Calculated properties

- tetragonal K2CdCl4 in #139: vdW-DF2 volume 32 Å³/atom
- villiaumite (sodium fluoride), -1% uniaxial strain along [110]: PET-OMat-S+D3(BJ) (machine-learned potential) volume 12 Å³/atom [lab value: unstrained NaF (Fm-3m): volume = 12.44 Å³/atom (303 K, diffraction)]
- trigonal Zr2VCN2 in #164: PBEsol (remark: doubtful) volume 11 Å³/atom
- tetragonal GaBAs2 in #115: PBEsol volume 18 Å³/atom
- zincblende mercury telluride: PBEsol volume 35 Å³/atom [lab value: volume = 33.50 Å³/atom (diffraction)]
- trigonal Zr2TiC3 in #164: vdW-DF2 volume 13 Å³/atom
- AlB2-type scandium diboride in #191: WC volume 10 Å³/atom [lab value: volume = 10.08 Å³/atom (diffraction)]
- cubic Ti3NbC4 in #221: PET-OMAD-S (machine-learned potential) volume 10 Å³/atom
- orthorhombic MoPt in #51, +2.25% biaxial strain in the (010) plane: PBE volume 16 Å³/atom
- cubic barium fluoride in #225: WC volume 19 Å³/atom [lab value: volume = 19.86 Å³/atom (diffraction)]
- TiTaRe2 in P4mm: PET-OMat-S (machine-learned potential) volume 16 Å³/atom
- AlB2-type zirconium diboride in #191, -0.8% biaxial strain in the (11-20) plane: PBEsol volume 10 Å³/atom [lab value: unstrained ZrB2 (P6/mmm): volume = 10.18 Å³/atom (diffraction)]
- KO3Cl phase II: PBEsol volume 16 Å³/atom [lab value: KO3Cl (P21/m): volume = 17.05 Å³/atom (diffraction)]
- CaC2 in I4/mmm, +1.6% biaxial strain in the (100) plane: PBEsol volume 16 Å³/atom [lab value: unstrained CaC2 (P-1): volume = 16.32 Å³/atom (diffraction)]
- niningerite (magnesium sulfide), at 10 GPa: revTPSS volume 16 Å³/atom [lab value: MgS (Fm-3m) at ambient pressure: volume = 17.61 Å³/atom (diffraction)]
- tetragonal TaTiNbN3 in #107: PBEsol volume 10 Å³/atom
- hexagonal close-packed barium: r2SCAN volume 66 Å³/atom [lab value: Ba (Im-3m): volume = 63.44 Å³/atom (300 K, diffraction)]
- hexagonal CaCuSb in #194: PBEsol volume 23 Å³/atom [lab value: volume = 23.29 Å³/atom (diffraction)]
- SrGaGeH in P3m1: MACE-MPA-0 (machine-learned potential) volume 19 Å³/atom
- B2 Mo0.5W0.5: LAK volume 16 Å³/atom
- AlGaN2 in P-4m2: PBE+D3(BJ) volume 11 Å³/atom
- rhombohedral LuBS3 in #167: PBEsol volume 20 Å³/atom
- Rb in Im-3m: PBE volume 91 Å³/atom [lab value: volume = 87.10 Å³/atom (5 K, diffraction)]
- famatinite Cu3SbS4 in #121: r2SCAN volume 19 Å³/atom [lab value: volume = 19.55 Å³/atom (diffraction)]
- cubic Mg2Si (magnesium silicide) in #225, -0.5% biaxial strain in the (110) plane: PBEsol volume 21 Å³/atom [lab value: unstrained Mg2Si (Fm-3m): volume = 21.34 Å³/atom (diffraction)]
- tetragonal AlAg in #123: LDA volume 16 Å³/atom [lab value: AlAg (R-3m): volume = 17.18 Å³/atom (diffraction)]
- diamond (carbon), +1.6% uniaxial strain along [001]: RPBE volume 6 Å³/atom [lab value: unstrained C (Fd-3m): volume = 5.67 Å³/atom (313 K, diffraction)]
- Heusler ScCu2In: PBEsol volume 16 Å³/atom [lab value: volume = 16.09 Å³/atom (diffraction)]
- B3 zinc oxide: PBE volume 12 Å³/atom [lab value: ZnO (P63mc): volume = 11.90 Å³/atom (293 K, diffraction)]
- tetragonal W7Ti in #115: PBE volume 16 Å³/atom
- K2NiF4-type Cs2CdCl4 in I4/mmm: PET-OMat-S (machine-learned potential) volume 35 Å³/atom [lab value: volume = 33.36 Å³/atom (diffraction)]
- tetragonal CaPb in #123: PBE volume 30 Å³/atom